DFT results

| Compound | Symmetry | Case | Functional | Theoretical bandgap energy [eV] | expt. |
|---|---|---|---|---|---|
| geikielite (MgTiO3) | R-3 | - | LDA | 3.64 | band gap 3.7 eV (298 K) |
| ordered SnS0.2Se0.8 | I4/mmm | - | LC-ωPBE | 3.50 | - |
| Al2BiLaO6 | I4mm | - | r2SCAN | 3.48 | - |
| CH4 | I-43m | at p = 2 GPa | DD-r2SCANH | 12.70 | - |
| La2Ge2Se | R-3m | +2.25% shear strain between [0001] and [11-20] | PBEsol | 0.00 | - |
| In2NaI3 | Immm | biaxially strained by -4.5% in the (010) plane, cell otherwise fixed | PBEsol | 1.04 | - |
| InLuY2Mg2 | P-3m1 | ε_biax = -0.75% in the (0001) plane | PBEsol | 0.00 | - |
| Sn2NiBa | R-3m | lattice parameters set to BaPdSn2 values | HSE06 | 0.00 | - |
| Sn4SSeTe2 | Pm | - | HLE17 | 0.93 | - |
| ZrSnCl6 | R-3 | lattice parameters set to SnZrBr6 values | HSE06 | 3.40 | - |
| Sc4Se3STe2 | C2 | - | r2SCAN+D3(BJ) | 1.01 | - |
| PtCu3 | Pm-3m | +3% uniaxial strain along [110] | HSE06 | 0.00 | unstrained PtCu3 (ordered L1_2, Pm-3m): band gap 0 eV (metallic, no gap) |
| AuCs3Br2 | I4/mmm | lattice parameters set to Cs3AuI2 values | PBEsol | 2.86 | - |
| Al3Co2Mg | P4/mmm | lattice parameters set to MgRu2Al3 values | HSE06 | 0.00 | - |
| HgCd3Se2STe | Cm | - | HSE06 | 0.84 | - |
| GaSb2O4Br | P4/mmm | - | HSE06 | 2.17 | - |
| Mg3CdZn2O6 | P3m1 | - | HSE06 | 1.97 | - |
| AlSbSiSe | P3m1 | - | RS-DDH | 1.51 | - |
| RhMgCsCl6 | P312 | - | BEEF-vdW | 1.80 | - |
| InCdAsS | R3m | -1.5% uniaxial deformation along [0001] | HSE06 | 0.96 | - |
| alpha-PbO2 | Pbcn | +1% uniaxial strain along [100] | HSE06 | 0.35 | unstrained PbO2 (β, P42/mnm): optical gap 1.7 eV |
| Na2SbInTe4 | P2/m | - | HSE06 | 0.23 | - |
| SnGeSSe | R3m | at p = 1 GPa | HSE06 | 0.44 | - |
| NbRbTe2 | P-6m2 | - | HSE06 | 0.81 | - |
| SnSbSe3 | R-3 | - | rVV10 | 0.00 | - |
| Li2CsAs | R-3m | - | PBEsol+D3(BJ) | 0.57 | - |
| AuKCs3I2Cl | Pm | - | PBEsol | 3.31 | - |
| AlZnY2 | P4/mmm | - | HSE12s | 0.00 | - |
| ordered In0.75Al0.25P | R3m | lattice parameters set to In3AlAs4 values | HISS | 1.68 | In0.75Al0.25P (alloy, P63mc): band gap 2.05 eV (nanostructure, 300 K, cathodoluminescence) |
| Cs4AuLiAs2 | C2/m | - | PBEsol | 0.97 | - |
| ZrRh2Zn | Fm-3m | on the lattice of TiRh2Zn | WC | 0.00 | - |
| GaB3N3As | R3m | - | HSE06 | 0.00 | - |